Calculated properties

At the r2SCAN level, orthorhombic strontium pyroniobate [Cmcm, #63] shows a volume per atom of 14.0 Å³/atom. Experimentally, Sr2Nb2O7 (Cmc21) has a volume of 13.58 Å³/atom (diffraction). According to r2SCAN, chalcopyrite zinc silicon phosphide has a volume per atom of 18.9 Å³/atom. At the r2SCAN level, tetragonal Ti5Mn4In [P4/mmm, #123] shows a volume per atom of 14.7 Å³/atom. At the r2SCAN level, trigonal Ti7W6O30 [P3, #143] shows a volume per atom of 12.3 Å³/atom. According to r2SCAN, cubic Sc2Ti2O7 [Fd-3m, #227] has a volume per atom of 10.7 Å³/atom. According to rev-vdW-DF2, tetragonal Ga2BiSb [I-42d, #122] has a volume per atom of 31.1 Å³/atom. At the r2SCAN level, trigonal Ca6N3ClF2 [P-3m1, #164] shows a volume per atom of 16.4 Å³/atom. At the r2SCAN level, rhombohedral Ca2BiGaO6 [R3, #146] shows a volume per atom of 12.4 Å³/atom. According to r2SCAN, Ga4As3N [P-43m] has a volume per atom of 19.4 Å³/atom. According to r2SCAN, tetragonal Ag2BeSnSe4 [I-4, #82] has a volume per atom of 24.5 Å³/atom. At the PBEsol level, cubic LiPtAl2 [Fm-3m, #225] shows a volume per atom of 13.8 Å³/atom. Experimentally, it has a volume of 13.44 Å³/atom (diffraction). According to r2SCAN, B2 TiRu has a volume per atom of 14.5 Å³/atom. When it is measured, the volume is 14.42 Å³/atom (diffraction).